Computed values

## monoclinic BiInS<sub>2</sub> (space group P2<sub>1</sub>/m)
HSE06 hybrid DFT results
calculated bandgap energy: 0.00 eV

## orthorhombic LaTeCl (space group Pnma)
HSE06 hybrid DFT results
calculated bandgap energy: 1.54 eV

## orthorhombic Tl<sub>2</sub>Cu<sub>2</sub>SnS<sub>4</sub> (space group Ibam)
HSE06 hybrid DFT results
calculated bandgap energy: 0.99 eV
experiment: band gap 1.4 eV (powder)

## Gd2AsO5 (space group P4/n)
r2SCAN meta-GGA results
calculated bandgap energy: 3.15 eV

## orthorhombic NaTaO<sub>3</sub> (space group Pnma)
HSE06 hybrid DFT results
calculated bandgap energy: 3.83 eV
experiment: band gap 4.1 eV (orthorhombic, direct)

## monoclinic Na<sub>2</sub>PdF<sub>4</sub> (space group P2<sub>1</sub>/c)
HSE06 hybrid DFT results
calculated bandgap energy: 3.63 eV

## tetragonal CuGa<sub>3</sub>As<sub>2</sub>Te<sub>2</sub> (space group P-4m2)
HSE06 hybrid DFT results
calculated bandgap energy: 0.93 eV

## trigonal Zr<sub>9</sub>Te<sub>17</sub> (space group P3m1), non-spin-polarized
r2SCAN+rVV10 results
calculated bandgap energy: 0.00 eV